## Ti8Si2Sb (space group C2/m)
r²SCAN results
volume: 16.7 Å³ per atom

## Ca3Au8Sb3 (space group C2/m)
r²SCAN results
volume: 22.4 Å³ per atom

## Gd3Cu2CmO8 (space group P4mm)
r²SCAN+U results
volume: 12.9 Å³ per atom

## HoPtAl (space group Pnma)
r²SCAN results
volume: 19.3 Å³ per atom

## La3PtSi3 (space group C2/m)
r²SCAN results
volume: 24.4 Å³ per atom

## C4H10N4Si (space group P21)
r²SCAN+rVV10 results
volume: 9.9 Å³ per atom
measured: volume = 10.52 Å³/atom (133 K, diffraction)

## Rb2PbCoO4 (space group I-4)
r²SCAN+U results
volume: 18.3 Å³ per atom

## MnCoNiGe (space group F-43m)
r²SCAN results
volume: 12.1 Å³ per atom

## YCu5 (space group F-43m)
r²SCAN results
volume: 14.2 Å³ per atom
measured: YCu5 (P6/mmm): volume = 14.76 Å³/atom (diffraction)

## V3Si (space group I-42m)
r²SCAN results
volume: 13.2 Å³ per atom
measured: V3Si (Pm-3n): volume = 13.30 Å³/atom (diffraction)

## Y2PdGa (space group P21/m)
r²SCAN results
volume: 23.1 Å³ per atom

## Sr3Ni2In3 (space group C2/m)
r²SCAN results
volume: 27.2 Å³ per atom

## MnFe2Ir (space group P4/mmm)
r²SCAN results
volume: 12.8 Å³ per atom

## AsI3 (space group P-31m)
r²SCAN+rVV10 results
volume: 37.3 Å³ per atom
measured: AsI3 (R-3): volume = 40.19 Å³/atom (diffraction)

## LaMo6Se8 (space group R-3)
r²SCAN results
volume: 21.3 Å³ per atom

## K3Pd2H4 (space group Cmcm)
r²SCAN results
volume: 18.0 Å³ per atom

## C6I2F4 (space group P21/c)
r²SCAN+rVV10 results
volume: 16.6 Å³ per atom
measured: volume = 17.39 Å³/atom (180 K, diffraction)

## C16H22Fe3N2O20P4 (space group P-1)
r²SCAN+rVV10 results
volume: 9.7 Å³ per atom
measured: volume = 10.16 Å³/atom (295 K, diffraction)

## K2B4O7 (space group P-1)
r²SCAN results
volume: 11.9 Å³ per atom
measured: volume = 11.92 Å³/atom (diffraction)

## NaTl2GaI4 (space group P2/m)
r²SCAN+rVV10 results
volume: 37.7 Å³ per atom

## Cu2Sb (space group P4/nmm)
r²SCAN results
volume: 16.1 Å³ per atom
measured: volume = 16.28 Å³/atom (diffraction)

## NbPd8Zn2 (space group C2/m)
r²SCAN results
volume: 14.8 Å³ per atom

## Sr3PbH2 (space group Cmcm)
r²SCAN+rVV10 results
volume: 27.0 Å³ per atom

## Sr2NiNbO6 (space group I4/m)
r²SCAN+U results
volume: 12.1 Å³ per atom